## BaO3 in Aea2, No. 41, at a pressure of 5 GPa
MACE-MPA-0 (machine-learned potential) results
remark: doubtful: it relaxed to a cell whose proportions differ from the given one's by over 8%
lowest optical phonon frequency at Γ (imaginary shown as negative): 43.88 cm^-1

## Ag2InSnSb2 in R3m, No. 160
rev-vdW-DF2 results
ΔHf: 0.09 eV per atom

## FrLi3S2 in P-3m1, No. 164, +2% isotropic strain within the (10-10) plane
PBEsol+SOC results
calculated bandgap energy: 2.39 eV

## BaMg2In2 in I4/mmm, No. 139
DFT-HSE06 results
remark: without LO-TO splitting
highest optical phonon frequency at Γ: 204 cm^-1

## MgHg4S3Te2 in I-4m2, No. 119
DFT-PBEsol results
volume per atom: 28.5 Å³ per atom

## TiMoZn4 in P4/mmm, No. 123
rev-vdW-DF2 results
volume per atom: 14.6 Å³ per atom

## MgZnO2 in Cm, No. 8
DFT-PBEsol results
volume per atom: 11.8 Å³ per atom

## Cd5SeTe4 in R3m, No. 160, -3% isotropic strain within the (0001) plane
r²SCAN0 results
calculated smallest direct gap: 2.039 eV
strain-induced change in total energy: 15.28 meV per atom
mean biaxial stress (tension positive): -2.487 GPa
expt.: unstrained Cd5SeTe4 (alloy, F-43m): band gap = 1.43 eV (photoluminescence)

## SrCuO2 in Cmcm, No. 63, at a pressure of 5 GPa
DFT-PBEsol results
volume per atom: 13.3 Å³ per atom

## Sb2ZrO5 in Cmc21, No. 36
SevenNet-0 (machine-learned potential) results
lowest optical phonon frequency at Γ (imaginary shown as negative): 44.32 cm^-1

## CsNaCdO2 in C2/m, No. 12
DFT-r2SCAN results
remark: doubtful
mh* (harmonic average over directions): 2.421 m_e

## Ag2GeSe2Te in Cmc21
DFT-PBEsol results
remark: without LO-TO splitting
highest optical phonon frequency at Γ: 275 cm^-1